DFT results

At the GGA-PBEsol level, FeRhAu (P4/nmm) shows a net moment of 0.97 μB/atom.
At the PET-OMat-S+D3(BJ) (machine-learned potential) level, C23H11F5O2S2 (P-1) (at 1.5 GPa) shows a volume of 9.8 Å³/atom. As measured, C23H11F5O2S2 (P-1) at ambient pressure has a volume of 11.21 Å³/atom (293 K, diffraction).
According to Hartree-Fock, Ag3PS4 (Pmn21) (-1.2% uniaxial strain along [010]) has a computed band gap of 9.20 eV. As measured, unstrained Ag3PS4 (Pmn21) has a band gap of 2.43 eV (powder, diffuse reflectance).
According to vdW-DF-cx, TaMn2Ga (P4/mmm) has a net moment of 0.52 μB/atom.
According to r2SCAN+D3(BJ), epsilon-TeI4 has a mean electron mass of 1.11 m_e.
At the SevenNet-0 (machine-learned potential) level, Co3Cu2Al (C2/m) shows a bulk modulus of 160 GPa.
According to GGA-PBEsol, Pd3Sn (Fm-3m) (remark: doubtful: the cell is unstable against strain in DFT) has an elastic constant C11 of 165.9 GPa, an elastic constant C12 of 186.6 GPa and an elastic constant C44 of 88.89 GPa.
At the HSE level, K6Fe2O5 (Cm) (+0.8% uniaxial strain along [001]) (remark: doubtful: the cell may not be fully relaxed) shows a lattice constant a of 6.872 Å, a lattice constant b of 11.46 Å, a mean distance to the nearest neighbour of 2.234 Å, a shortest distance from O to its first shell of neighbours of 1.849 Å, a longest distance from O to its first shell of neighbours of 1.888 Å and a mean transverse strain of -0.292 %.
At the HSE level, Co5AlCu (I4mm) shows a density of states within about 0.2 eV of the Fermi level of 0.357 states/eV per atom, a spin polarisation near the Fermi level of -42.92 % and a largest spin moment on one atom of 2.003 μB.
At the CHGNet 0.3.0 (machine-learned potential) level, AsIn2AlO6 (R3) (remark: without LO-TO splitting) shows a top optical phonon of 668 cm-1.
At the r²SCAN level, Sr2CoGe (R3m) (+2% uniaxial strain along [0001], other dimensions held) (remark: doubtful) shows a mean Fermi velocity of 2.996 10⁵ m/s.
According to mBEEF, Mn2Ge (P6_3/mmc) (uniaxially strained by -3% along [0001], zero transverse strain) (remark: doubtful) has an energy relative to the unstrained cell of 8.432 meV/atom and a uniaxial stress, positive in tension of -4.047 GPa.
According to HSE, Ti2Cr2C3 (R-3m) (keeping the Ti2Mo2C3 lattice) has a computed band gap of 0.00 eV.
At the r²SCAN level, Ni2CrTaO6 (R3) shows a net moment of 0.30 μB/atom.
According to HSE, Zr2HfS2Se4 (P3m1) (under biaxial strain of -0.75% in the (0001) plane) has a computed band gap of 0.86 eV.
At the HSEsol level, Ruddlesden-Popper Ba2ZrO4 (uniaxially strained by +3% along [001], zero transverse strain) shows a computed band gap of 4.63 eV.
At the LDA level, Sc4RuCo (I422) shows a density of states within about 0.2 eV of the Fermi level of 1.107 states/eV per atom.
At the RPA@r2SCAN level, Na2LaSbSe4 (P2/m) (remark: doubtful: it includes the strain energy of another functional's geometry) shows an energy of formation of -1.32 eV/atom.
At the GGA-PBEsol level, Sc2Pd4ZnIn (R-3m) (under biaxial strain of +0.75% in the (11-20) plane) shows a density of states within about 0.2 eV of the Fermi level of 0.542 states/eV per atom, an energy relative to the unstrained cell of 1.099 meV/atom and a mean in-plane stress, positive in tension of 1.506 GPa.
According to HSE06+D3, SO2 (Aea2) (at 1.5 GPa) has a volume of 16.5 Å³/atom. Measurements on SO2 (Aea2) at ambient pressure find a volume of 18.45 Å³/atom (143 K, diffraction).
According to HSE, fcc NpH2 (under biaxial strain of +0.8% in the (001) plane) (remark: not the ground state) has a volume of 11.7 Å³/atom.
According to DD-r2SCANH, Fr3CsBrCl3 (Amm2) has a computed band gap of 7.23 eV.
According to r2SCAN+rVV10, RhC4N2H4Br2 (Cmmm) has a density of states within about 0.4 eV of the Fermi level of 0.081 states/eV per atom, a spin polarisation near the Fermi level of 63.65 % and a largest spin moment on one atom of 0.641 μB.
At the PBEsol+DMFT level, FePSe4 (C2/m) shows a largest lasting moment of a d shell in the paramagnet of 1.030 μB, a largest instantaneous moment of a d shell of 1.802 μB and a mass enhancement of the quasiparticles of 2.911.
At the r2SCAN+D4 level, LuAlH6 (R-3m) (P = 8 GPa) shows a computed band gap of 2.66 eV.
According to PET-MAD-S 1.6+D3(BJ) (machine-learned potential), C23H6F10O2S2 (P-1) (P = 1 GPa) has a volume of 10.7 Å³/atom. Experimentally, C23H6F10O2S2 (P-1) at ambient pressure has a volume of 12.06 Å³/atom (293 K, diffraction).
According to r2SCAN+rVV10, Hf2Pt2S3Se5 (Pm) has a mean distance from the Hf site to its 6 nearest neighbours of 2.624 Å.
At the LDA level, VCrPt6 (P4/mmm) (under biaxial strain of +1.5% in the (001) plane, other dimensions fixed) shows a density of states within about 0.2 eV of the Fermi level of 1.040 states/eV per atom, a spin polarisation near the Fermi level of 56.45 % and a largest spin moment on one atom of 2.963 μB.
According to revTPSS, TaAu2 (Cmmm) (remark: doubtful: it includes the strain energy of another functional's geometry) has an energy of formation of 0.12 eV/atom.
At the r²SCAN level, Ag2CO3 (P2_1/m) shows a lattice constant a of 3.174 Å, a lattice constant b of 9.659 Å, a lattice constant c of 4.907 Å, a density of 6.101 g/cm³, a mean distance to the nearest neighbour of 1.599 Å and a β of the conventional cell of 93.63 °. Measurements on it find a = 4.852, b = 9.549, c = 3.254 Å (295 K, synchrotron X-ray powder diffraction, on the paper's own axes) and a density of 6077 kg/m³, or 6.077 g/cm³ (298 K).
At the r²SCAN level, Re4CrSi3 (I4/mcm) shows a density of states within about 0.4 eV of the Fermi level of 0.746 states/eV per atom.
At the r2SCAN+rVV10 level, LaYScAlO6 (R3) (remark: doubtful) shows a mean electron mass of 1.27 m_e.